Simulation summary

* CrB-type CaSi: PET-OMat-S (machine-learned potential) formation energy per atom -0.54 eV/atom [expt.: formation enthalpy = -99.2 kJ/mol, or -0.514 eV per atom (give or take 0.023, at 298 K, from vapour pressures by Knudsen effusion)]
* indium gallium oxide InGaO3 (R3): DFT (PBEsol) ρ_calc 6.481 g/cm^3, ⟨d_NN⟩ 2.006 angstrom, unit-cell parameter a 5.229 angstrom, length of lattice vector c 15.10 angstrom, Ga-site bond length averaged over the 6 nearest neighbours 2.023 angstrom
* GdPtAl intermetallic (Pnma): PBE+U unit-cell parameter a 7.039 angstrom, lattice parameter b 4.444 angstrom, length of lattice vector c 7.796 angstrom
* NbW2 intermetallic (Fmmm): CHGNet 0.3.0 (machine-learned potential) Hill shear modulus 47.38 GPa, E_VRH 134.7 GPa, Poisson's ratio (Hill) 0.421, longitudinal sound velocity v_l (polycrystalline) 4.792 km/s, aggregate shear-wave velocity V_S 1.766 km/s, Debye temperature from elastic wave velocities 233.2 K
* ordered Hf0.25Zr0.75O2 (Amm2), +0.5% uniaxial strain along [100]: DFT (PBEsol) maximum first-shell Hf–neighbour separation r_max 2.065 angstrom, average lateral strain -0.174 %
* LiRhPtBi intermetallic (F-43m), at 6 GPa: DFT (PBEsol) mean carrier speed at the Fermi energy 3.002 10⁵ m/s
* Te (Pm-3m): PET-OMat-S (machine-learned potential) cell volume per atom 32.9 Å³/atom [expt.: Te (P3121): volume = 33.99 Å³/atom (diffraction)]
* CaY intermetallic (Pm-3m), -2% uniaxial strain along [110]: DFT (PBE) cell volume per atom 35.5 Å³/atom
* potassium cadmium phosphide K4CdP2 (R-3m), +0.8% uniaxial strain along [11-20]: DFT (PBEsol) min. optical phonon freq. at Γ (imag. as negative) 51.54 cm^-1
* ordered Cd0.5Hg0.5S (P3m1), +1.5% biaxial strain in the (0001) plane, other dimensions held: PBE0@PBE calculated smallest valence-to-conduction band gap at the same k-point 1.802 eV
* Sn2GeSiO8 (P3m1): MACE-MPA-0 (machine-learned potential) formation energy per atom -1.74 eV/atom
* HgS (P63/mmc): DFT (PBE) (remark: doubtful: it includes the strain energy of another functional's geometry) formation energy per atom 0.07 eV/atom [expt.: HgS (α (cinnabar), P3121): formation enthalpy = -0.302 eV/atom (298 K)]
* ordered InSe0.5S0.5 (Cm): PET-OMat-S+D3(BJ) (machine-learned potential) cell volume per atom 27.8 Å³/atom
* magnesium cadmium zinc selenide MgCdZnSe3 (P3m1): PET-OMAD-S (machine-learned potential) single-crystal elastic constant C44 14.36 GPa, Poisson's ratio (Hill) 0.351, longitudinal sound velocity v_l (polycrystalline) 3.971 km/s, aggregate shear-wave velocity V_S 1.904 km/s, Debye temperature from elastic wave velocities 216.6 K
* strontium manganese rhenium antimonide Sr2MnReSb4 (I-4m2): DFT-LDA calculated bandgap 0.00 eV
* ordered GeTe0.75S0.25, 2D sheet, +1.6% biaxial strain in its plane: DFT (PBE) ionization potential 4.54 eV